Task: estimate the vdW-DF-C09 result for TaAg3Zn2 (P4/mmm).
Answer: average DOS within approximately ±0.2 eV of the Fermi level 0.405 states/eV per atom

Q: What does TM give for Ga2GeTe4 (C2/m)?
A: The average DOS within approximately ±0.2 eV of the Fermi level is 0.273 states/eV per atom.

Experiment gives unstrained TiCo2Al (Fm-3m) an ordered moment of 0.35 μB (for Co).
Q: What does TASK give for Heusler TiCo<sub>2</sub>Al (+3.6% (001) biaxial strain, out-of-plane dimension fixed) (remark: doubtful)?
A: The average DOS within approximately ±0.2 eV of the Fermi level is 0.332 states/eV per atom, the Fermi velocity averaged over the Fermi surface is 4.462 10⁵ m/s, the spin polarization P close to the Fermi level is 53.44 % and the maximum spin magnetic moment on a single atom is 1.049 Bohr magnetons.

Q: What does DFT-PBEsol give for SrCu2Sn2 (C2/m)?
A: The average DOS within approximately ±0.2 eV of the Fermi level is 0.399 states/eV per atom.

Task: estimate the rev-vdW-DF2 result for cubic Pt<sub>3</sub>Al (Fm-3m, No. 225).
Answer: average DOS within approximately ±0.2 eV of the Fermi level 0.581 states/eV per atom and Fermi velocity averaged over the Fermi surface 4.262 10⁵ m/s

Task: estimate the HISS+SOC result for ScPtZn (P-62m).
Answer: average DOS within approximately ±0.2 eV of the Fermi level 0.516 states/eV per atom

Q: What does r2SCAN+rVV10 give for NbNi2 (Immm)?
A: The average DOS within approximately ±0.2 eV of the Fermi level is 0.697 states/eV per atom, the Fermi velocity averaged over the Fermi surface is 4.017 10⁵ m/s, the directionally averaged bare plasma frequency is 5.223 eV and the orientationally averaged ρλ figure of merit is 8.401 10⁻¹⁶ Ω m².

Task: estimate the DFT-HSE06 result for tetragonal Nb<sub>8</sub>Au (I4/mmm, No. 139).
Answer: average DOS within approximately ±0.2 eV of the Fermi level 0.693 states/eV per atom

Task: estimate the DFT-PBEsol result for orthorhombic ZrHf<sub>3</sub>C<sub>4</sub> (Pmmm, No. 47).
Answer: average DOS within approximately ±0.2 eV of the Fermi level 0.143 states/eV per atom

Task: estimate the DFT-HSE06 result for rhombohedral CsHgSb (R3m, No. 160).
Answer: average DOS within approximately ±0.2 eV of the Fermi level 0.049 states/eV per atom

Task: estimate the SG4 result for rhombohedral Sn<sub>5</sub>SiC<sub>2</sub> (R3m, No. 160).
Answer: average DOS within approximately ±0.2 eV of the Fermi level 0.244 states/eV per atom

Q: What does DFT-HSE06 give for AlB2-type ZrB<sub>2</sub>?
A: The average DOS within approximately ±0.2 eV of the Fermi level is 0.082 states/eV per atom.

Q: What does rev-vdW-DF2 give for HfMoSi2C4 (P3m1) (remark: doubtful: the average over energy may be far from the value at the Fermi level itself, and can even change the other way)?
A: The average DOS within approximately ±0.2 eV of the Fermi level is 0.366 states/eV per atom.

Task: estimate the DFT-r2SCAN result for tetragonal MoW<sub>3</sub> (P4/mmm, No. 123).
Answer: average DOS within approximately ±0.2 eV of the Fermi level 0.442 states/eV per atom, Fermi velocity averaged over the Fermi surface 5.909 10⁵ m/s, directionally averaged bare plasma frequency 7.199 eV, intraband plasma frequency ω<sub>p</sub> (E ∥ ab) 7.205 eV, c-axis Drude plasma frequency 7.185 eV and orientationally averaged ρλ figure of merit 8.857 10⁻¹⁶ Ω m²

Q: What does WC give for Sc3Sb2Se (Immm)?
A: The average DOS within approximately ±0.2 eV of the Fermi level is 0.392 states/eV per atom.

Q: What does DFT-HSE06 give for trigonal BaScAu<sub>2</sub>Ga<sub>2</sub> (P-3m1, No. 164)?
A: The average DOS within approximately ±0.2 eV of the Fermi level is 0.404 states/eV per atom, the Hill-averaged shear modulus G<sub>H</sub> is 31.63 GPa, the Young's modulus (Voigt–Reuss–Hill average) is 82.17 GPa, the elastic stiffness c11 is 149.4 GPa, the elastic stiffness c12 is 68.61 GPa and the elastic stiffness c13 is 23.37 GPa.

Task: estimate the SOGGA11 result for rhombohedral AuAlF<sub>6</sub> (R-3, No. 148) (remark: doubtful: a missing or small moment may come from starting with too little spin, or none).
Answer: average DOS within approximately ±0.2 eV of the Fermi level 1.190 states/eV per atom

Task: estimate the DFT-PBEsol result for Ti3Ag (Pm-3n) (-2% biaxial strain in the (001) plane).
Answer: average DOS within approximately ±0.2 eV of the Fermi level 1.176 states/eV per atom, strain energy per atom 11.29 meV per atom and average in-plane normal stress (+ tensile, − compressive) -5.763 GPa

Task: estimate the DFT-r2SCAN result for hexagonal PdTe.
Answer: average DOS within approximately ±0.2 eV of the Fermi level 0.515 states/eV per atom and Fermi velocity averaged over the Fermi surface 5.793 10⁵ m/s

Task: estimate the DFT-HSE06 result for L12 NbRh<sub>3</sub> (biaxially strained by -1% in the (111) plane).
Answer: average DOS within approximately ±0.2 eV of the Fermi level 0.353 states/eV per atom, Fermi velocity averaged over the Fermi surface 7.027 10⁵ m/s, strain energy per atom 5.921 meV per atom and average in-plane normal stress (+ tensile, − compressive) -6.772 GPa

Q: What does DFT-PBEsol give for tetragonal LaFe<sub>2</sub>C<sub>2</sub> (I4/mmm, No. 139) (biaxially strained by +1.5% in the (001) plane)?
A: The average DOS within approximately ±0.2 eV of the Fermi level is 0.664 states/eV per atom, the strain energy per atom is 4.189 meV per atom and the average in-plane normal stress (+ tensile, − compressive) is 3.817 GPa.

Q: What does DFT-PBEsol give for VRu2Si (P4/mmm)?
A: The average DOS within approximately ±0.2 eV of the Fermi level is 0.685 states/eV per atom, the Fermi velocity averaged over the Fermi surface is 3.671 10⁵ m/s, the Hill-averaged shear modulus G<sub>H</sub> is 131.6 GPa, the Young's modulus (Voigt–Reuss–Hill average) is 341.3 GPa, the elastic stiffness c11 is 453.3 GPa and the elastic stiffness c12 is 179.9 GPa.

Q: What does WC give for tetragonal Nb<sub>4</sub>Mo (I4/m, No. 87)?
A: The average DOS within approximately ±0.2 eV of the Fermi level is 1.163 states/eV per atom.

Q: What does DFT-PBEsol give for LaScIn4 (P6/mmm) (remark: doubtful)?
A: The average DOS within approximately ±0.2 eV of the Fermi level is 0.445 states/eV per atom and the c-axis Drude plasma frequency is 2.904 eV.

Q: What does DFT (LDA) give for tetragonal Sr<sub>2</sub>Cu<sub>2</sub>HgO<sub>2</sub>Se<sub>2</sub> (I4/mmm, No. 139)?
A: The average DOS within approximately ±0.2 eV of the Fermi level is 0.059 states/eV per atom.

Task: estimate the DFT-HSE06 result for CaMg2Ag4 (I4/mmm) (remark: doubtful).
Answer: average DOS within approximately ±0.2 eV of the Fermi level 0.290 states/eV per atom

Task: estimate the DFT-HSE06 result for tetragonal La<sub>2</sub>Sc<sub>2</sub>Si<sub>2</sub>N (I4/mmm, No. 139).
Answer: average DOS within approximately ±0.2 eV of the Fermi level 0.628 states/eV per atom, Hill-averaged shear modulus G<sub>H</sub> 58.41 GPa, Young's modulus (Voigt–Reuss–Hill average) 143.3 GPa, elastic stiffness c11 187.1 GPa, elastic stiffness c12 61.62 GPa and elastic stiffness c13 33.87 GPa

Q: What does MS0 give for HfZr2TiN2 (Amm2)?
A: The average DOS within approximately ±0.2 eV of the Fermi level is 0.471 states/eV per atom.

Q: What does DFT-PBEsol give for tetragonal CaIrRuGe<sub>2</sub> (I-4m2, No. 119)?
A: The average DOS within approximately ±0.2 eV of the Fermi level is 0.497 states/eV per atom, the Hill-averaged shear modulus G<sub>H</sub> is 63.04 GPa, the Young's modulus (Voigt–Reuss–Hill average) is 162.1 GPa, the elastic stiffness c11 is 219.8 GPa, the elastic stiffness c12 is 89.51 GPa and the elastic stiffness c13 is 84.20 GPa.

Q: What does DFT-PBEsol give for hexagonal Mg<sub>2</sub>PtSi (P6<sub>3</sub>/mmc, No. 194)?
A: The average DOS within approximately ±0.2 eV of the Fermi level is 0.258 states/eV per atom.

Q: What does SG4 give for V<sub>2</sub>CGe MAX phase?
A: The average DOS within approximately ±0.2 eV of the Fermi level is 0.664 states/eV per atom.

Q: What does DFT-HSE06 give for rhombohedral PtCoO<sub>2</sub> (R-3m, No. 166) (10 GPa)?
A: The average DOS within approximately ±0.2 eV of the Fermi level is 0.061 states/eV per atom.